Calculated properties

r²SCAN0 predicts that wurtzite-derived N₃PZn₂ has a calculated least direct gap of 6.13 eV.
DD-r²SCANH gives cristobalite-type BO₄P (on the r2SCAN structure) a calculated least direct gap of 12.36 eV.
HISS predicts that stannite Cu2CdSnSe4 in I-42m (on the r2SCAN structure) has a calculated least direct gap of 1.00 eV. Experimentally, Cu2CdSnSe4 (I-42m) has a band gap of 0.9 eV.
G₀W₀@r²SCAN, plus r²SCAN's shift by spin-orbit coupling gives triclinic Nb₂S₁₁Tl₄ in P1̄ (on the r2SCAN+rVV10 structure) a calculated least direct gap of 2.08 eV.
r²SCAN0 gives orthorhombic F₂S₃SnSr₂ in Pnma (on the r2SCAN structure) a calculated least direct gap of 4.16 eV.
vdW-DF-cx predicts that 1:2 ordered perovskite Ba₃MgO₉Ta₂ has a calculated least direct gap of 3.53 eV.
PBE+U predicts that spinel CdCr₂S₄ in Fd3̄m has a calculated least direct gap of 1.32 eV.
B3LYP gives Al₂Mn₃O₁₂Si₃ garnet a calculated least direct gap of 5.57 eV.
DFT-HSE06 gives orthorhombic B₂Bi₂O₇Zn in Pba2 a calculated least direct gap of 3.98 eV.
TASK gives Ba5In4Te4S7 in Imm2 (on the r2SCAN+rVV10 structure) a calculated least direct gap of 2.33 eV. Experiment gives it a band gap of 2.13 eV (optical absorption edge).
PBE+D3 gives hexagonal O₁₀P₄ in R3c a calculated least direct gap of 5.59 eV.
PBE+U predicts that double perovskite Cs2NaFeCl6 in Fm-3m has a calculated least direct gap of 1.87 eV. When it is measured, the optical gap is 2.48 eV (at 90 K, by optical absorption, on a single crystal).
rVV10 gives perovskite CaO₃Sn a calculated least direct gap of 2.30 eV.
revTPSS predicts that CePO4 in P21/c has a calculated least direct gap of 0.41 eV.
DFT-HSE06 predicts that orthorhombic CuK₂NbS₄ in Fddd (on the r2SCAN+rVV10 structure) has a calculated least direct gap of 3.20 eV.
DFT-HSE06 predicts that orthorhombic Cu₂S₄SiZn in Pmn2₁ has a calculated least direct gap of 2.64 eV. Experiment gives it a smallest direct gap of 3.32 eV (wurtz-stannite, 300 K).